{"compound": "PtTiSSe3", "space_group": "Pm", "method": "rVV10", "density of states N(E) averaged over approximately EF ± 0.2 eV [states/eV per atom]": 0.104, "GH [GPa]": 23.36, "VRH-averaged elastic modulus E [GPa]": 59.29, "νH": 0.269}
{"compound": "Al3GaLa", "space_group": "I4mm", "method": "PBEsol+D3(BJ)", "E_form [eV per atom]": -0.4}
{"compound": "ordered Zr0.5Ti0.5S3", "space_group": "Pm", "system": "+1.8% shear, axes [010] and [001]", "method": "r2SCAN+D3(BJ)-ATM", "ΔE vs. the undeformed cell [meV/atom]": 0.371, "τ_shear [GPa]": 0.328}
{"compound": "Sc7ZrSb4", "space_group": "I-42m", "method": "PET-OMat-S (machine-learned potential)", "min. optical phonon freq. at Γ (imag. as negative) [1/cm]": 85.90}
{"compound": "Al2GaP2As", "space_group": "P3m1", "system": "[11-20] axis strained uniaxially by -1%", "method": "r2SCAN", "theoretical band gap Eg [eV]": 1.6}
{"compound": "ordered In0.25Ga0.25Al0.5P", "space_group": "P3m1", "method": "HSE06", "theoretical Eg^dir [eV]": 1.970}
{"compound": "TiWS3Te", "space_group": "P3m1", "method": "rVV10", "density of states N(E) averaged over approximately EF ± 0.2 eV [states/eV per atom]": 0.468, "spin polarisation near the Fermi level [%]": 24.89, "GH [GPa]": 25.56, "VRH-averaged elastic modulus E [GPa]": 65.71, "second-order elastic constant C11 [GPa]": 159.5, "second-order elastic constant C12 [GPa]": 44.09}
{"compound": "BiTiTe2", "space_group": "P-6m2", "method": "AM05+SOC", "theoretical band gap Eg [eV]": 0.0}
{"compound": "CrB-type niobium monoboride", "expt.": "volume = 11.39 Å³/atom (diffraction)", "method": "optB88-vdW", "volume per atom [A^3/atom]": 12}
{"compound": "PdSrP", "space_group": "P-6m2", "method": "PBEsol", "θD^el [K]": 301.3}
{"compound": "PtTiGe", "space_group": "P-6m2", "method": "HSE06", "remark": "without LO-TO splitting", "ω_max(Γ) [1/cm]": 245}
{"compound": "PdZnTi4", "space_group": "Cmmm", "method": "PBEsol", "remark": "doubtful: the average over energy may be far from the value at the Fermi level itself, and can even change the other way", "density of states N(E) averaged over approximately EF ± 0.2 eV [states/eV per atom]": 0.652}